DFT results

formula; symmetry; case; method; remark; result; measured
CaV₂O₅; P2₁/m, no. 11; -; PBEsol+DMFT; -; "largest lasting magnetic moment of any d shell in the paramagnetic regime 0.998 μ_B; instantaneous d-shell moment (maximum over sites) 1.580 μ_B"; -
Mg₄Ag₃; I4/mmm, no. 139; (100)-oriented surface, t_film = 8.3 Å; DFT (PBEsol); -; surface formation energy 1.12 J m-2; -
Ir₄Ni₂Pd₃; Immm, no. 71; -; DFT (PBEsol); -; "density of states within about 0.4 eV of the Fermi energy 1.470 states/eV per atom; Ir₄Ni₅–Ir₄Pd₅ mixing energy (I4/mmm endmembers as reference) 28.94 meV/atom"; -
TiMnRh₂; P4/mmm, no. 123; (110)-oriented surface, t_film = 8.7 Å; SevenNet-l3i5 (machine-learned potential); -; surface formation energy 1.49 J m-2; -
YAg₂Al₂; P4/nmm, no. 129; -; PET-OMAD-S (machine-learned potential); -; incompressibility 88 GPa; -
Ti₃NbNi₄; I4mm, no. 107; -; RPA@r2SCAN; -; TiNi–NbNi mixing energy (P4/nmm endmembers as reference) -22.09 meV/atom; -
NaC; Immm; -; r2SCAN meta-GGA; -; "lattice constant a 4.122 angstrom; b lattice parameter 5.401 angstrom; cell length c 6.320 angstrom"; a = 4.189, b = 5.386, c = 6.401 Å (diffraction, on the paper's own axes)
Ti4Mo3; C2/m; (110) surface, 8.0 Å film; MS-PBEl; -; density of states within about 0.2 eV of the Fermi energy 1.206 states/eV per atom; -
Ag₈Sn; I4/mmm, no. 139; -; HSE12s; doubtful; density of states within about 0.4 eV of the Fermi energy 0.223 states/eV per atom; -
Hf₂Ga₂Al; Fdd2, no. 43; (100)-oriented surface, t_film = 4.7 Å; r2SCAN meta-GGA; -; computed bandgap energy 0.00 eV; -
TbHg; Pm-3m; -; PBEsol+SOC; -; net magnetization 2.90 μB per atom; -
Zr2BiO2; I4/mmm; (101) surface, 10.6 Å film; DFT-LDA; doubtful: it includes the strain energy of another functional's geometry; surface formation energy 1.43 J m-2; -